Formula; Space group; System; lab value; Functional; Remark; Result
rhombohedral ordered MgSi0.5Ge0.5O3; R3; -; -; DFT (LDA); -; enthalpy of formation -2.80 eV per atom
Ga2Te5; I4/m; -; Ga2Te5 (I4/m): smallest direct gap 1.36 eV (film, optical absorption corrected for scattering); SCAN; -; calculated min. direct gap 1.251 eV
tetragonal CaMgGe; P4/nmm; -; -; DFT (PBEsol); -; bulk modulus B 48 GPa
cubic LiScAgAl; F-43m; -; -; MACE-MPA-0 (machine-learned potential); -; mean atomic volume 17.2 Å³/atom
SrPtTeO6; P312; -4.5% biaxial strain in the (0001) plane; -; DFT (LDA); -; mean atomic volume 13.0 Å³/atom
monoclinic Mn2Fe; C2/c; -; -; PET-OMat-S (machine-learned potential); -; "G_H 111.1 GPa; E_Hill 262.8 GPa; isotropic Poisson ratio (VRH) 0.182; longitudinal sound velocity v_l (polycrystalline) 5.744 km/s; S-wave velocity of the polycrystalline material 3.579 km/s; Debye characteristic temperature from elastic data 535.0 K"
Pt3SSe3Te2; P3m1; -; -; rVV10; without LO-TO splitting; highest-frequency Γ mode without LO–TO splitting 273 cm⁻¹
orthorhombic Hf2ZrTa3Cr6; Cmmm; -; -; DFT (PBEsol); -; mean atomic volume 15.2 Å³/atom
PbSbO2I; P21/m; -; -; DFT (LDA); -; harmonic mean of the directional hole effective masses 1.209 m0
orthorhombic Cu2HgGeS2Te2; Fmm2; +1.6% equibiaxial strain in (010), other strain components zero; -; r2SCAN+SOC; -; "density of states within about 0.2 eV of the Fermi energy 0.074 states/eV per atom; strain energy E_s 4.975 meV atom⁻¹; mean in-plane stress σ_∥ (positive = tensile) 1.981 GPa"
tetragonal ordered LiMgAs0.5P0.5; P-4m2; 1/1 superlattice; -; DFT (LDA); -; bulk modulus B 56 GPa
orthorhombic TiGeO4; C222_1; -; -; DFT (PBEsol); -; calculated min. direct gap 4.342 eV